## Hg3MgS3Se (Pm, No. 6), +1% biaxial strain in the (001) plane
DFT (PBE) results
volume: 27 Å³ per atom

## Co3Pd3In2Bi2 (Pmm2), +2% biaxial strain in the (010) plane, other dimensions held
PET-OMat-S (machine-learned potential) results
strain energy: 10.18 meV/atom
half-trace of the in-plane stress tensor (compression negative): 4.112 GPa

## titanium aluminide (P-6m2, No. 187), +1% biaxial strain in the (0001) plane
PET-OMat-S (machine-learned potential) results
remark: without LO-TO splitting
highest optical phonon frequency at Γ: 340 cm^-1

## F6FeInRb (Imma, No. 74)
PBE+U results
volume: 18 Å³ per atom

## beta-silicon nitride (P6_3/m, No. 176), at 3 GPa
DFT (PBEsol) results
volume: 10 Å³ per atom
experimental value: Si3N4 (P63/m) at ambient pressure: volume = 10.39 Å³/atom (150 K, diffraction)

## CNa6Te (P-6m2, No. 187), on the lattice of Ag6CTe
DFT (PBE) results
⟨dNN⟩: 2.511 angstrom
average first-shell bond length around the Na site: 2.846 angstrom

## Cs3Rb2Br2I3 (I4/mmm)
DFT (PBE) results
ΔHf: -2.0 eV atom⁻¹

## CoRh (R-3m, No. 166)
vdW-DF-cx results
remark: doubtful: it includes the strain energy of another functional's geometry
ΔHf: 0.1 eV atom⁻¹